Computed values

## LiPb4GdTh6Cl36 (P1, #1)
HSE06 results
calculated band gap: 4.92 eV

## Zr3Ti4N8 (R-3m, #166)
r2SCAN results
density: 5.76 g/cm³
energy above competing phases: 55 meV/atom
cohesive energy: 6.76 eV/atom
states at Fermi level: 0.29 per eV per atom

## Ta2Ga2C (P63/mmc)
r²SCAN+rVV10 results
formation energy: -0.47 eV per atom

## InGa2N3 (Cmc21)
HSEsol results
volume: 12.3 Å³ per atom

## K2Co3Ga13 (Pmma, #51), (001) surface plane, no spin
PBEsol results
work function: 1.94 eV

## Ba4AgTa3O12 (R-3, #148)
HSE06 results
calculated band gap with spin-orbit coupling: 3.44 eV

## Ge4Si4B9As8N9 (P3m1, #156), (10-13) surface plane
r2SCAN results
remark: perhaps lowered by a distortion
surface energy: 1.05 J/m²

## ordered Rb3LiCu2Te1.5S1.5 (Amm2, #38), (011) surface plane
r2SCAN results
surface energy: 0.19 J/m²

## VO (Pmmn), (120) surface
r2SCAN results
surface energy: 2.04 J/m²

## Rb4Nb19O49 (Immm)
r2SCAN results
volume: 15.3 Å³ per atom

## Mg2ZnO3 (Immm, #71)
evGW0 results
calculated band gap: 5.98 eV

## CsNb3O8 (P-1, #2)
HSE06 results
volume: 17.5 Å³ per atom

## Nb2O5 (I-4, #82)
HSE06 results
calculated least direct gap: 3.91 eV
calculated band gap with spin-orbit coupling: 3.74 eV
density: 4.63 g/cm³
energy above competing phases: 5 meV/atom
observed: Nb2O5 (orthorhombic T-phase, Pbam): band gap 3.42 eV (powder, UV-vis spectroscopy); Nb2O5 (phase not stated): band gap 3.4 eV (approximate), density 4.7 g/cm³

## Zn7PtTa16O48 (C2/m), no spin
r²SCANh results
formation energy: -2.75 eV per atom

## Ce2Lu2O7 (Fd-3m, #227)
r2SCAN results
formation energy: -3.64 eV per atom

## Ti8Mo3Ge4C9 (R-3m, #166)
PBEsol results
magnetic moment: 0.00 μB per atom